Simulation summary

With PBEsol+DMFT, we obtain for Cr3Ir in No. 223 a largest persistent d-electron local moment in the paramagnet of 0.474 Bohr magnetons and an instantaneous d-shell moment (maximum over sites) of 2.061 Bohr magnetons.
With r2SCAN, we obtain for a S atom occupying a Se lattice site (S_Se) in MgCu2SnSe4 in No. 111 (1 in 16) (remark: doubtful: the average over energy may be far from the value at the Fermi level itself, and can even change the other way) a density of electronic states g(E) within roughly 0.4 eV on either side of the Fermi level of 0.205 states/eV per atom.
Calculations on an Au atom occupying a Pt lattice site (Au_Pt) (site 4 of 4) in Pt9CuSn2 in No. 123 (1 in 18) with rev-vdW-DF2 yield a density of electronic states g(E) within roughly 0.4 eV on either side of the Fermi level of 0.720 states/eV per atom.
Calculations on BaSrIr2O6 in No. 156 with rVV10 yield a theoretical Eg of 0.00 eV.
Calculations on CaCdC4N4S4 in No. 5 with GLLB-SC (remark: doubtful) yield a hole effective mass (harmonic mean over directions) of 4.264 m0.
With TASK, we obtain for Hf3Ru4In in C2/m a density of electronic states g(E) within roughly 0.4 eV on either side of the Fermi level of 0.429 states/eV per atom.
Calculations on As substituting for Te in RbK2TeH in P4/mmm (1 in 8) with PBEsol yield a net μ_spin per cell of 1 Bohr magnetons and a largest on-site spin moment of 0.682 Bohr magnetons.
Calculations on Tl2MnCl2Br4 (1 0 1) in No. 139 (5.7 Å film) with HSE06 yield a largest on-site spin moment of 3.403 Bohr magnetons.
With rVV10, we obtain for a neutral Co self-interstitial (Co_i) in Co3Te4 in No. 166 (28-atom cell, Co-rich) a defect formation enthalpy ΔHf of 0.55 eV.
With r2SCAN, we obtain for Sc4CTeS in No. 74 an enthalpy of formation of -1.07 eV per atom.
With RS-DDH, we obtain for a Bi atom occupying a Pb lattice site (Bi_Pb) in K2Pb2O3 in No. 199 (1 in 8) a theoretical largest spacing between adjacent energy levels near the Fermi level of 1.610 eV, a theoretical gap between the highest occupied and lowest unoccupied levels of 0.000 eV and a largest on-site spin moment of 0.059 Bohr magnetons.
Calculations on a Lu atom occupying a Sc lattice site (Lu_Sc) (site 1 of 3) in MgSc5 in No. 187 (1 in 20) with BEEF-vdW yield a density of electronic states g(E) within roughly 0.4 eV on either side of the Fermi level of 1.695 states/eV per atom.
With HSE06, we obtain for the (010) surface of PtPdTe2Se2 in Pc (6.5 Å film) a conduction band minimum below the vacuum level of 4.69 eV.
Calculations on the (101) surface of InBi in P4/nmm (6.9 Å film) with r2SCAN (remark: doubtful: it includes the strain energy of another functional's geometry) yield a surface formation energy of 0.27 J/m^2.
Calculations on a (10-10)-oriented film of Ni2Zn2Ge (about 14 Å thick (on the ordered crystal's own axes)) with PBEsol yield a unit-cell parameter a of 3.933 Å, a unit-cell parameter b of 4.971 Å, an average nearest-neighbor distance ⟨dNN⟩ of 2.375 Å and a vertical distance between the top and bottom atoms of 12.29 Å.
With HSEsol, we obtain for a sheet of HfTaS2Se2 in Cm (1 layer) (remark: doubtful) a workfunction of 4.99 eV.
With PET-OMat-S (machine-learned potential), we obtain for CrAsTe in No. 29 an enthalpy of formation of -0.14 eV per atom.
Calculations on Sc2CoSiGe in No. 12 with HSE06 yield a density of electronic states g(E) within roughly 0.2 eV on either side of the Fermi level of 0.430 states/eV per atom.
With PBEsol, we obtain for a Pb atom occupying a Cu lattice site (Pb_Cu) in Cu2Al3 in No. 164 (1 in 12) a density of electronic states g(E) within roughly 0.4 eV on either side of the Fermi level of 0.296 states/eV per atom.
With PBEsol, we obtain for Cs4Na2Li2TeSe3 in No. 42 a mean interatomic distance between selenium and its 4 nearest neighbouring atoms of 2.842 Å.
With TM, we obtain for a Ga atom occupying an Au lattice site (Ga_Au) in AuAg2 in No. 70 (1 in 8) a density of electronic states g(E) within roughly 0.4 eV on either side of the Fermi level of 0.279 states/eV per atom.
With HSE06, we obtain for LaNbO4 (1 1 0) in No. 36 (7.6 Å film) a theoretical Eg of 5.02 eV. In the lab, LaNbO4 (C2/c) shows an optical gap of 4.35 eV (from a fit that allows for excitons, at an unstated temperature, by diffuse reflectance, on a powder).
With r2SCAN+D3(BJ), we obtain for Ru substituting for Al in MgAl2O4 in Cmcm (1 in 12) a theoretical gap between the highest occupied and lowest unoccupied levels of 0.656 eV.
With r2SCAN, we obtain for a neutral vacant Ga site (Va_Ga) in V3GaN in No. 63 (30-atom cell, from the pure elements) a defect formation enthalpy ΔHf of 2.69 eV.